Simulation summary

pyrite-type RhSe2 / phonons alone in PBEsol, at 300 K / electron mean free path at room temperature: 2.8 nm
YbAlF5 in No. 15 / r2SCAN / calculated minimum direct band gap: 0.11 eV
MgNb2O4 in No. 51 / r2SCAN / crystal density: 5.86 g/cm^3 / E_hull (compound itself excluded from the hull): 20 meV/atom / cohesion energy: 6.44 eV atom⁻¹
ReBe12 in No. 139 / r2SCAN / net spin moment: 0.00 μ_B/atom
BaSrZnWO6 in No. 216 / r²SCAN+rVV10 / net spin moment: 0.00 μ_B/atom
RbWOCl5 in No. 1 / r²SCAN+rVV10 / formation energy: -1.64 eV atom⁻¹
Sc2InC in P63/mmc / r2SCAN / calculated energy gap: 0.00 eV
CuSnTaS5 in No. 11 / PET-MAD, harmonic, on a structure that the potential relaxed and DFT didn't / MLIP-predicted lowest ω_opt(Γ) (< 0 if imaginary): 31 1/cm / ω_max(Γ) (MLIP, no LO-TO splitting): 368 1/cm / lowest phonon frequency at cell-doubling wavevectors from a machine-learning potential (negative if imaginary): 13 1/cm / largest imaginary phonon frequency from a machine-learning potential (given as negative, 0 if none): 0 1/cm / highest phonon wavenumber calculated with a machine-learning force field: 368 1/cm / average phonon frequency from a machine-learning interatomic potential: 207 1/cm
tetragonal CsAuBr3 perovskite in I4/mmm / r²SCAN+rVV10 / crystal density: 5.69 g/cm^3 / E_hull (compound itself excluded from the hull): -47 meV/atom / cohesion energy: 2.83 eV atom⁻¹
BeAl2S4 in No. 82 / HSE06 / calculated minimum direct band gap: 3.92 eV
ThTi2O6 in No. 162 / HSE06 / V/N: 12.4 A^3/atom; vs measured: ThTi2O6 (C2/m): volume = 12.86 Å³/atom (diffraction)
Li2MnAgB4 in No. 187 / r²SCAN+rVV10 / V/N: 10.2 A^3/atom
PrRuBN in P4/nmm / PBEsol, Reuss's bound at 300 K / bulk modulus in the Reuss approximation at room temperature calculated with the PBEsol functional: 186 GPa
ScHCl in R-3m / r²SCAN+rVV10 / formation energy: -1.61 eV atom⁻¹
TlCN in No. 160 / r2SCAN / V/N: 20.3 A^3/atom
Y4SiSb2Br in Pmmm / r2SCAN / crystal density: 5.18 g/cm^3 / DOS at EF: 0.293 per eV per atom
Ca3SiO in No. 194 / HSE06 / calculated energy gap: 1.22 eV; vs measured: Ca3SiO (Pnma): band gap = 0.87 eV (powder, diffuse reflectance)
ZrSnS3 in No. 62 / HSE06+D3 / V/N: 22.5 A^3/atom; vs measured: volume = 23.63 Å³/atom (295 K, diffraction)
Mg2AgAl in No. 139 / r2SCAN / calculated energy gap: 0.00 eV
PdGeS in P213 / HSE06 / calculated energy gap: 0.57 eV
AlTi4N5 in No. 139 / r2SCAN / width of the photon-energy range with indefinite permittivity: 0.09 eV / chroma C*: 54 / L*: 83 / a* (CIE 1976 L*a*b*): -2 / CIELAB b*: 54 / lowest principal plasma energy: 3.37 eV
ScMg6AlB4 in No. 187 / r2SCAN / solar absorptance αs (flat surface): 20 % / −ε1/ε2 at 532 nm: 1.31 / R at 532 nm: 78 % / luminous transmittance in daylight (10 nm film): 23 %
hexagonal GeSb2Te4 / r²SCAN+rVV10 (remark: without LO-TO splitting) / ω_max(Γ): 173 1/cm; vs measured: GeSb2Te4 (alloy, R-3m): highest zone-centre phonon = 172.5 cm⁻¹ (film, Raman scattering at 633 nm)
LiICl4 in C2/c / r²SCAN+D4 / net spin moment: 0.00 μ_B/atom